Calculated properties

LiSc3Zn8 (Pmmm) by r2SCAN+rVV10 => computed band gap 0.0 eV
CsLiPb2Te3 (R3m) by DFT-r2SCAN => net moment 0.0 μB/atom
O7Rb2W2 (P2_1/c) by DFT-r2SCAN => electronic permittivity 3.74, lowest optical vibration at Γ 31 cm⁻¹, highest vibration at Γ, with the longitudinal shift 921 cm⁻¹
SrCeO3 (Pnma) by r2SCAN, averaged at 300 K => mean hole mass 3.36 mₑ
AgFeSe2 (P-4m2) by DFT-r2SCAN => holes' distance to the next band at their edge 0.64 eV, electrons' least distance to the next band, among the states near their edge 0.05 eV, holes' least distance to the next band, among the states near their edge 0.63 eV
Ba2GePd2 (Fdd2) by DFT-r2SCAN => energy of formation -0.7 eV/atom
BeCu2S4Si (I-42m) by Boltzmann equation in r2SCAN => share of the lattice thermal conductivity that is tunnelling between modes at 300 K by the Boltzmann equation in r2SCAN 2 %, mean lattice thermal conductivity in r2SCAN at 300 K 10.1 W/(m K), ratio of the best direction's lattice thermal conductivity to the worst's at 300 K by the Boltzmann equation in r2SCAN 1.14, lattice thermal conductivity in its worst direction at 300 K by the Boltzmann equation in r2SCAN 9.21 W/(m K), mean width of the phonons, as a share of their frequency, at 300 K by the Boltzmann equation in r2SCAN 2.1 %
CuGaTe2 (C222) by DFT-r2SCAN => density 5.90 g/cm³, cohesive energy 3.16 eV/atom; vs expt.: CuGaTe2 (I-42d): cohesive energy = 3.239 eV per atom (heat of atomization); CuGaTe2 (chalcopyrite, I-42d): density = 5.99 g/cm³
Cu4MgY (F-43m) by r2SCAN, from the optical spectrum => plasma energy of the free electrons 4.64 eV
AsBBa2H4 (R3m) by r2SCAN+D3 => density 4.00 g/cm³, energy above competing phases -42 meV/atom
ThC2 (P42/mmc) by DFT-r2SCAN => volume 16 Å³/atom; vs expt.: ThC2 (C2/c): volume = 14.69 Å³/atom (diffraction)
Ca2NiO6Ti (C2/m) by DFT-r2SCAN => net moment 0.0 μB/atom
BiTaO4 (Pnna) by DFT-HSE06 => computed least direct gap 4.56 eV, computed band gap with spin-orbit coupling 4.26 eV, density 9.05 g/cm³, energy above competing phases -34 meV/atom; vs expt.: BiTaO4 (phase not stated): density = 9.149 g/cm³ (from XRD lattice parameters); BiTaO4 (P-1): band gap = 3.06 eV (powder, UV-vis diffuse reflectance)
AuGa2Mg6 (P-6) by DFT-r2SCAN => net moment 0.0 μB/atom
Po2Rh (Pa-3) by linear response in PBEsol => electron-phonon coupling λ 0.72
Be2F6Mg (P1) by DFT-r2SCAN => energy of formation -3.6 eV/atom
Cu4S3Tl (P4/mmm) by isotropic Eliashberg theory in r2SCAN => superconducting temperature by isotropic Eliashberg theory 0.1 K
sulvanite-type Cu3S4Ta (P-43m) by r2SCAN, averaged at 300 K => mean hole mass 0.99 mₑ
BePd7 (R3) by DFT-PBEsol => energy of formation -0.1 eV/atom
N4STi5 (R-3m) by DFT-PBEsol => volume 10 Å³/atom
CsRh2As2 (I4/mmm) by phonons alone in r2SCAN, at 300 K => mean free path of electrons at 300 K in r2SCAN 12.3 nm
ordered Rb0.5K0.5I (Fm-3m) by r2SCAN+rVV10 => net moment 0.0 μB/atom
CsRbS (Pnma), gap: HSE06, wavelength: 589, thickness: 500 by r2SCAN+rVV10 => computed Kane energy of the transition across the least direct gap 0.00 eV
SiTa2 (I4/mcm) by DFT-r2SCAN => energy of formation -0.6 eV/atom; vs expt.: formation enthalpy = -30 kcal/mol, or -0.434 eV/atom (298 K)